Crystal & Symmetry & System & Functional & Volume [Å³/atom] & measured \\
\hline
Al2PSb & No. 160 & (0001) biaxial strain, ε = +1% & PET-OMat-S (machine-learned potential) & 25.7 & - \\
Ag2ClF & No. 166 & - & PET-MAD-S 1.6 (machine-learned potential) & 17.6 & - \\
Al4As2InP3 & No. 160 & - & PET-OMat-S (machine-learned potential) & 23.0 & - \\
Al2AsSb & No. 115 & - & PET-MAD-S 1.6 (machine-learned potential) & 20.8 & - \\
B4CrFe & No. 187 & +1% axial strain in the [1-100] direction & PBEsol & 7.7 & - \\
Ge9Si & No. 160 & - & GFN1-xTB (tight binding) & 24.1 & - \\
Al3Ga2InSb6 & No. 157 & - & PBE & 30.9 & - \\
MgTiO3 & R-3c & - & rigid-ion Morse (force field) & 10.3 & MgTiO3 (R-3): volume = 10.25 Å³/atom (diffraction) \\
AlGaNP & No. 156 & (0001) biaxial strain, ε = -0.8% & PBE & 15.5 & - \\
AsGaInP & No. 8 & - & PBEsol & 23.9 & - \\
LaBi2TiO6 & P3m1 & - & PBE & 14.8 & - \\
In4ScYAs5N & P3m1 & - & PET-OMat-S (machine-learned potential) & 27.8 & - \\